Simulation summary

cubic Ca3PCl3; r2SCAN; volume: 26 Å³ per atom; vs observed: volume 26.22 Å³/atom (diffraction)
Ni2GaGe2 (Pmmn); SevenNet-l3i5 (machine-learned potential); volume: 14 Å³ per atom
Hf4Zr4Ir4CoNi3 (P-43m, #215); PBEsol; volume: 17 Å³ per atom
Ba-Mg-Au-Zn compound BaMg2AuZn (I4mm, #107); r2SCAN; volume: 26 Å³ per atom
Ta3NbSe3S3 (Pm, #6); HSE06; volume: 19 Å³ per atom
Cs2ZnCdAs2 (cesium zinc cadmium arsenide) (P-4m2, #115); HSE06; volume: 31 Å³ per atom
alpha-sodium antimony disulfide; PBEsol; volume: 23 Å³ per atom; vs observed: NaSbS2 (P-1): volume 23.95 Å³/atom (diffraction)
Rh8Al (I4/mmm); r2SCAN; volume: 14 Å³ per atom
cubic indium phosphide (F-43m, #216); HSE06; volume: 26 Å³ per atom; vs observed: volume 25.41 Å³/atom (diffraction)
Zr-Co-Ni-Al compound Zr3CoNi2Al3 (P-62m, #189); HSE06; volume: 16 Å³ per atom
CdHgTe2 (Pnma); PET-OMAD-S (machine-learned potential); volume: 40 Å³ per atom
SnPbGe3Si (Cm, #8); PBEsol; volume: 27 Å³ per atom
Zr2PtSi2Ge (Pmn21, #31); PBEsol; volume: 16 Å³ per atom
HfSSe (Cm); vdW-DF3-opt2; volume: 24 Å³ per atom
SrCa4O5 (strontium calcium oxide) (C2/m, #12); PBEsol; volume: 14 Å³ per atom
beta-barium hexafluorozirconate; r2SCAN; volume: 15 Å³ per atom; vs observed: volume 15.02 Å³/atom (293 K, diffraction)
InGaAl3P5 (indium gallium aluminum phosphide) (Imm2, #44); r²SCAN+D4; volume: 21 Å³ per atom
Rh-Ni compound RhNi3 (P63/mmc, #194); SevenNet-l3i5 (machine-learned potential); volume: 12 Å³ per atom
Nb3TeI7 (P3m1, #156); PET-OMat-S+D3(BJ) (machine-learned potential); volume: 31 Å³ per atom
Hg5Se2Te3 (Imm2, #44); Stillinger-Weber (force field); volume: 31 Å³ per atom
Ag4CdHgBr8 (Amm2); r2SCAN; volume: 32 Å³ per atom
Ga3Al2N3P2 (R3m, #160); PBEsol; volume: 14 Å³ per atom
Hg-Ag-Pd compound Hg4Ag2Pd3 (Fmm2, #42); r2SCAN; volume: 18 Å³ per atom
InAl5Te3Se3 (Cm, #8); r²SCAN+D3(BJ); volume: 29 Å³ per atom